| Compound | Symmetry | experiment | Method | Volume [Å³/atom] |
|---|---|---|---|---|
| wurtzite boron phosphide | P63mc | BP (F-43m): volume = 11.68 Å³/atom (diffraction) | DFT (LDA) | 11.3 |